1. MoPtB2 (Pnma): SevenNet-l3i5 (machine-learned potential) lowest zone-centre optic mode frequency (negative when imaginary) 65.57 cm-1
2. I5LiNa4 (R-3m), -1% biaxial strain in the (11-20) plane: DFT-PBEsol average volume per atom 31 A^3/atom
3. tiemannite (mercury(II) selenide), +1.2% shear strain between [110] and [001]: DFT (r2SCAN) strain energy 0.265 meV/atom, shear stress 0.245 GPa
4. Zr3GaN (Cmcm), +1% uniaxial strain along [001]: AM05 theoretical band-gap energy 0.0 eV
5. Au3InMg4 (P4/mmm): DFT (r2SCAN) ρ_calc 9.026 g/cm3, mean nearest-neighbour distance 2.851 Å, unit cell dimension a 4.608 Å, unit-cell parameter c 6.957 Å, avg. 1NN shell distance (Au site) 2.957 Å
6. BCuTi (P-3m1), +1.5% biaxial strain in the (0001) plane: DFT-PBEsol strain energy 4.787 meV/atom, average in-plane stress (tensile positive) 4.543 GPa
7. FSSm (P4/nmm), at 8 GPa: r2SCAN+SOC net spin moment 1.7 μB per atom
8. rutile manganous fluoride: DFT-PBEsol theoretical band-gap energy 1.9 eV [measured: band gap 9.0 eV (rutile)]
9. cadmium germanium diphosphide chalcopyrite, +4.5% biaxial strain in the (001) plane: CHGNet 0.3.0 (machine-learned potential) average volume per atom 23 A^3/atom [measured: unstrained CdGeP2 (I-42d): volume 22.15 Å³/atom (diffraction)]
10. PdSe3Si (C2/m), +1% uniaxial strain along [100]: rev-vdW-DF2 theoretical smallest direct gap 1.047 eV
11. Co7Ni (P-6m2), on the lattice of Co7Pd: BEEF-vdW average DOS within approximately ±0.2 eV of the Fermi level 0.906 states/eV per atom, spin polarisation in the vicinity of the Fermi level -67.62 %, largest local magnetic moment (spin contribution) 1.689 μB
12. Al2Mn3PdZr2 (P3m1), -1.6% biaxial strain in the (10-10) plane: PBEsol+DMFT largest persistent d-electron local moment in the paramagnet 2.632 μB, largest unscreened (instantaneous) d-shell local moment 3.036 μB
13. Ba2BiInO6 (P4/mmm), P4/mmm order with 67% unlike pairs: WC theoretical band-gap energy 0.0 eV
14. AlPRb (C2/m), +0.8% uniaxial strain along [010]: hybrid DFT (HSE06) theoretical smallest direct gap 1.607 eV, hole effective mass mh* harmonically averaged over directions 0.467 m_0, strain energy 0.348 meV/atom, uniaxial stress (tension positive) 0.532 GPa
15. BiCdInTe (R3m), on the lattice of CdInSbTe: SevenNet-0+D3(BJ) (machine-learned potential) arithmetic mean of the Voigt and Reuss shear moduli 5.70 GPa, E_VRH 16.43 GPa, C11 55.04 GPa, C12 42.77 GPa, C13 41.82 GPa, C33 59.56 GPa
16. S2Se4Sn2Ta (Cm): PBEsol+SOC average DOS within approximately ±0.2 eV of the Fermi level 0.215 states/eV per atom
17. Cd6ZnS2Se5 (R3m), -2.4% biaxial strain in the (0001) plane: PET-OMat-S (machine-learned potential) average volume per atom 27 A^3/atom
18. LaO8Ta2Y (C2), -1% biaxial strain in the (001) plane: DFT-PBEsol theoretical band-gap energy 3.9 eV
19. BiSTe (C2/m), +2% biaxial strain in the (001) plane: DFT-PBEsol average volume per atom 31 A^3/atom
20. HfSe6TiV (Cm), -3% uniaxial strain along [010]: BEEF-vdW net spin moment 0.1 μB per atom
21. PbPo (Fm-3m): TM average volume per atom 36 A^3/atom [measured: volume 35.77 Å³/atom (diffraction)]
22. H2Ca2O3 (P-3m1), -0.8% uniaxial strain along [11-20]: r2SCAN+rVV10 optical transition energy (median) 10.47 eV, strain energy 0.372 meV/atom, uniaxial stress (tension positive) -0.976 GPa
23. Al6Si5 (R-3c): DFT-PBEsol average volume per atom 19 A^3/atom
24. AgCo4Ru5 (P4/mmm), +1% uniaxial strain along [100]: DFT (r2SCAN) average DOS within approximately ±0.2 eV of the Fermi level 1.201 states/eV per atom, spin polarisation in the vicinity of the Fermi level -4.35 %, largest local magnetic moment (spin contribution) 1.477 μB
25. AgAuSiSSe2 (P21): SG4 (remark: doubtful: the cells may differ in a second way, such as a distortion that only some of them made, so their differences needn't come from the stated change) optical transition energy (median) 4.825 eV
26. strontium dichloride (Pnnm), on the lattice of CaCl2: PBEsol+D3 theoretical smallest direct gap 5.397 eV [measured: unstrained SrCl2 (Fm-3m): band gap 7.5 eV (Cl K and L2)]
27. Ge3VW4 (I4/mcm): PET-OMAD-S (machine-learned potential) B0 234 GPa
28. HgMgTe4Zn2 (Amm2): hybrid DFT (HSE06) theoretical band-gap energy 1.4 eV
29. AgV (P21/m): DFT-PBEsol Ag-site bond length averaged over the 12 nearest neighbours 2.819 Å
30. BaLaP2Pd2 (P-3m1), -3.6% biaxial strain in the (0001) plane: SevenNet-l3i5 (machine-learned potential) average volume per atom 22 A^3/atom
31. Co4Pt (I4/m), spins parallel: DFT (LDA) net spin moment 1.3 μB per atom
32. NpGa3 (P4/mmm), +1.5% uniaxial strain along [110]: DFT-PBEsol (remark: not the ground state) average volume per atom 19 A^3/atom